DFT results

With DFT (LDA), we obtain for CdSnS2 (space group #99) (remark: doubtful: it includes the strain energy of another functional's geometry) a formation energy from the elements of -0.31 eV per atom.

With DFT-PBEsol, we obtain for h-WO3 (space group #191) (+3% uniaxial strain along [1-100]) a ⟨ε⊥⟩ of -0.379 %.

With WC, we obtain for NaLiS2 (space group #194) a formation energy from the elements of -0.98 eV per atom.

Calculations on cubic Laves phase SrPd2 with DFT-PBEsol yield a wavenumber of the lowest-lying optical phonon at the Brillouin zone centre (negative if imaginary) of 83.58 cm-1.

With DFT-PBE, we obtain for rock-salt ScSe (space group #225) a theoretical density of 4.997 g/cm3, an average nearest-neighbour interatomic distance of 2.741 Å, a unit-cell edge length a of 5.482 Å and a mean distance d_avg of the 6 nearest atoms from the Se site of 2.741 Å. As measured, it has a = 5.398 Å (NaCl type, 298 K).

With DFT (LDA), we obtain for Pb3NiTe4 (space group #160) a formation energy from the elements of -0.04 eV per atom.

With DFT-r2SCAN, we obtain for MnSnSe3 (space group R3) (remark: doubtful: it includes the strain energy of another functional's geometry) a formation energy from the elements of -0.54 eV per atom.

With CHGNet 0.3.0 (machine-learned potential), we obtain for karrooite (MgTi2O5) (space group Cmcm) (+6.75% shear strain between [010] and [001]) a ΔE vs. the undeformed cell of 9.003 meV/atom and a τ of 3.648 GPa.

Calculations on WMoS2Se2 (space group #187) (-4.5% biaxial strain in the (0001) plane) with GFN1-xTB (tight binding) yield a ΔE vs. the undeformed cell of 48.98 meV/atom and an average in-plane stress (tensile positive) of -10.37 GPa.

With MACE-MPA-0 (machine-learned potential), we obtain for YFeNi4Se8 (space group #216) (at 6 GPa) an average volume per atom of 19.2 Å³/atom.

Calculations on ceria (CeO2) (+1% biaxial strain in the (001) plane, other dimensions held) with DFT-PBEsol yield a wavenumber of the lowest-lying optical phonon at the Brillouin zone centre (negative if imaginary) of 263.2 cm-1, a relative permittivity εr (electronic contribution, averaged over directions) of 7.909 and an isotropically averaged refractive index n(λ → ∞) of 2.812. In the lab, unstrained CeO2 (cubic, Fm-3m) shows a refractive index of 2.2 (at 5000 nm). In the lab, unstrained CeO2 (fluorite, Fm-3m) shows an electronic permittivity of 5.31.

Calculations on half-Heusler YPdBi with DFT-r2SCAN yield a bulk modulus of 86 GPa.

With DFT (LDA), we obtain for RbZnF3 (space group #221) an average volume per atom of 13.1 Å³/atom. In experiments on RbZnF3 (P63/mmc), the volume is 14.50 Å³/atom (diffraction).

Calculations on delafossite AgInO2 (space group R-3m) with GW (G0W0 from PBE) yield a calculated band gap of 1.30 eV. In the lab, AgInO2 (R-3m) shows an optical gap of 1.9 eV (optical onset).

Calculations on CdHgSeTe (space group #160) with DFT-HSE06 yield a calculated Eg (direct) of 0.288 eV.

Calculations on Hf2Si (space group #140) with DFT-PBEsol yield an electronic density of states near the Fermi level (within about 0.2 eV) of 0.408 states/eV per atom, a free-carrier plasma energy averaged over all directions of 3.630 eV, a ħω_p,ab of 2.809 eV, an intraband plasma energy for polarisation parallel to the c axis of 4.873 eV, a ρ0λ averaged over transport directions of 18.80 10⁻¹⁶ Ω m² and an ab-plane ρ × λ of 29.24 10⁻¹⁶ Ω m².

With DFT-HSE06, we obtain for a sheet of CdSc2Se4 (on the lattice of MgSc2Se4) a calculated band gap of 1.98 eV.

With DFT-PBE, we obtain for Dy3LaCo2Al6 (space group P63/mmc) a formation energy from the elements of -0.41 eV per atom.

Calculations on B2 CoAl (-0.5% biaxial strain in the (001) plane) with CHGNet 0.3.0 (machine-learned potential) yield an average volume per atom of 11.6 Å³/atom.

Calculations on CuGa2O4 (space group #227) with DFT-PBEsol (remark: not the ground state; doubtful) yield an electronic density of states near the Fermi level (within about 0.4 eV) of 0.488 states/eV per atom.

With rev-vdW-DF2, we obtain for Ti2GaAl (space group #25) an electronic density of states near the Fermi level (within about 0.4 eV) of 0.773 states/eV per atom.

Calculations on Au9Ag2PdIn3 (space group #156) with DFT-PBE yield a theoretical density of 12.85 g/cm3, an average nearest-neighbour interatomic distance of 2.770 Å, a unit-cell edge length a of 4.609 Å, a cell length c of 17.14 Å and a mean distance d_avg of the 11 nearest atoms from the Pd site of 2.992 Å.

Calculations on Ga-I with RPBE+D3 yield an electronic density of states near the Fermi level (within about 0.2 eV) of 0.215 states/eV per atom.

With MACE-MPA-0 (machine-learned potential), we obtain for In4As3P (space group #215) an empirical-model Hv of 3.401 GPa, a longitudinal acoustic velocity (polycrystalline average) of 4.109 km/s, an aggregate shear-wave velocity VS of 2.093 km/s and a ΘD (elastic) of 227.6 K.

Calculations on In2Ga3AlN6 (space group #156) with DFT-PBE yield a CBM effective mass of 0.10 m_0.

Calculations on FeNi5O6 (space group #12) (+2% biaxial strain in the (001) plane, other dimensions held) with DFT-PBE (remark: not the ground state) yield an average nearest-neighbour interatomic distance of 2.116 Å, a shortest center-to-vertex distance in the Fe coordination polyhedron of 2.087 Å and a maximum distance from Fe to its first-shell neighbors of 2.176 Å.

With DFT-r2SCAN, we obtain for Li2NbSe2 (space group P-4m2) (+1.6% biaxial strain in the (001) plane) an electronic density of states near the Fermi level (within about 0.2 eV) of 0.728 states/eV per atom, a ΔE vs. the undeformed cell of 1.850 meV/atom and an average in-plane stress (tensile positive) of 1.011 GPa.

Calculations on Cs4SnS4 (space group #215) (+2.4% biaxial strain in the (001) plane) with DFT-PBEsol (remark: without LO-TO splitting) yield a highest Γ-point phonon frequency of 317 cm-1.

Calculations on VRuS4 (space group #14) (at 5 GPa) with DFT-PBE yield an average volume per atom of 15.3 Å³/atom.

With PET-OMat-S (machine-learned potential), we obtain for HAlO2 (space group Pa-3) an average volume per atom of 6.9 Å³/atom. As measured, HAlO2 (Pnma) has a volume of 7.38 Å³/atom (diffraction).

Calculations on Na2FeCdAs2 (space group #115) (no spin) with DFT-PBEsol yield a calculated band gap of 0.00 eV.

With DFT-r2SCAN, we obtain for Fe4O5 (space group Cmcm) (remark: doubtful) a formation energy from the elements of -1.46 eV per atom.